DFT results

Formula & Space group & System & measured & Functional & Remark & Result \\
\hline
Cu1 Po2 Rb2 & Ibam & +1.5% biaxial (001) strain at constant perpendicular cell length & - & LDA & - & density of states within about 0.2 eV of the Fermi energy 0.926 states/eV per atom \\
Mg3BeN2O & P4/mmm & - & - & HISS & - & K0 143 GPa \\
PbZnTe2 & R3m & -2% biaxial strain in the (0001) plane & - & rVV10 & doubtful & CBM effective mass 0.33 m_e \\
B1 In4 P5 & I-4m2 & - & - & LAK & - & formation energy -0.19 eV per atom \\
Pb5 Se2 Sn2 Te5 & R3m & - & - & HSE06 & - & theoretical min. direct gap 0.774 eV \\
Ca2Si3O8 & C2/m & - & - & HSE06 & - & theoretical bandgap 6.32 eV \\
Ca1 La2 O6 Ti1 & R-3 & using the CaLa2ZrO6 cell parameters & - & DD-r²SCANH & - & onset energy of strong light absorption (abs. coeff. 10/μm) 5.623 eV; spectral reflectance at 589 nm 11.61 %; refractive index n (λ = 589 nm) 2.034; optical constant k at λ = 589 nm 0.000; refractive index n (λ = 193 nm) 2.599; optical constant k at λ = 193 nm 0.713 \\
Mg2Cu3Ge & P63/mmc & - & - & PBEsol & - & atomic volume 14.4 Å^3/atom \\
Ag1 Cu2 Ni2 & I4mm & - & - & PBEsol & - & net spin moment 0.15 μB/atom \\
O1 Sc3 & P6322 & +1.5% biaxial (0001) strain at constant perpendicular cell length & - & r²SCAN & - & mean nearest-neighbour distance 2.269 angstrom; minimum first-shell distance around O 2.269 angstrom; distance from O to its farthest first-shell neighbor 2.269 angstrom \\
Mg5 Se1 Te4 & I-4 & - & - & PBEsol & - & Debye temperature from elastic constants 192.0 K \\
Ba1 In2 & Imma & - & - & HISS & - & density of states within about 0.4 eV of the Fermi energy 0.190 states/eV per atom \\
Hg2SnSiP4 & I-4 & - & - & WC & - & orientationally averaged effective hole mass (harmonic average) 0.114 m_e \\
C2H4N2S2 & P21/c & - & - & HSE06+D3 & - & atomic volume 12.6 Å^3/atom \\
Al6 Co1 Cu3 & P3m1 & -0.5% [1-100] uniaxial strain & - & EAM (force field) & - & atomic volume 15.8 Å^3/atom \\
Ag1 Cl4 Cu2 & P-42m & at a pressure of 1 GPa & - & GFN1-xTB (tight binding) & - & atomic volume 24.9 Å^3/atom \\
C3H20N4O10 & Fmm2 & at a pressure of 1 GPa & - & HSE06+D3(BJ) & - & theoretical bandgap 6.75 eV \\
Ge1 Li2 Se4 Sr1 & I-42m & at a pressure of 2 GPa & - & r²SCAN & - & atomic volume 23.1 Å^3/atom \\
C1 Ge6 Si6 Ta1 & R3m & - & - & r²SCAN & - & formation energy 0.27 eV per atom \\
Al1 Np2 Rh2 & P4/mbm & - & - & PBEsol & - & atomic volume 18.8 Å^3/atom \\
Co1 Cu2 Pb1 Se4 & I-42m & - & - & PET-OMat-S (machine-learned potential) & - & K0 55 GPa \\
Ta2IrGe2 & P4/mbm & - & - & r²SCAN & - & formation energy -0.22 eV per atom \\
C2 Cr1 N2 Ti3 & P-6m2 & - & - & MACE-MPA-0 (machine-learned potential) & - & lowest q = 0 optical phonon frequency ν_opt (minus sign if imaginary) 94.48 cm-1 \\
Sc3AsSeS & Imm2 & -1.5% biaxial strain in the (001) plane & - & SCAN & - & density of states within about 0.2 eV of the Fermi energy 0.432 states/eV per atom \\
Se7 Ta2 Te1 Ti2 & Pm & under biaxial strain of -3% in the (001) plane & - & rMS-RPBEl & - & density of states within about 0.4 eV of the Fermi energy 0.425 states/eV per atom \\
B3 Ga1 N2 P2 & - & ultrathin sheet, in-plane uniaxial ε = +2%, ⊥ shortest lattice translation, other dimensions kept constant & - & PBEsol & - & theoretical min. direct gap 1.998 eV \\
Al2 In1 Zr1 & P4/mmm & - & - & PBEsol & - & stiffness matrix element C33 168.7 GPa; stiffness matrix element C44 54.75 GPa; Poisson's ratio (Hill) 0.293; longitudinal acoustic velocity (polycrystalline average) 5.273 km s⁻¹; aggregate shear-wave velocity VS 2.851 km s⁻¹; Debye temperature from elastic constants 358.4 K \\
Be2 Hg2 Mg1 Se5 & I-4m2 & - & - & evGW0@r²SCAN & - & theoretical bandgap 1.84 eV \\
Ag1 Al1 Mg1 Se3 & Cm & - & - & GW (G0W0 from HSE06) & - & theoretical bandgap 2.39 eV \\
MnCo2Ge & Fm-3m & +1.6% biaxial strain in the (001) plane, other dimensions held & unstrained MnCo2Ge (L21 Heusler, Fm-3m): saturation moment per atom = 1.246 μB (5 K, SQUID magnetometry) & TASK & doubtful: the run may have ended in a false, metastable or unconverged electronic or spin state & net spin moment 1.35 μB/atom \\
Cd1 Hf1 O7 Si2 & C2 & - & - & LAK & - & atomic volume 12.3 Å^3/atom \\
YMoN3 & Ama2 & - & - & r²SCAN & doubtful: two programs disagree under PBEsol & spectral reflectance at 589 nm 30.61 %; optical constant k at λ = 589 nm 0.259 \\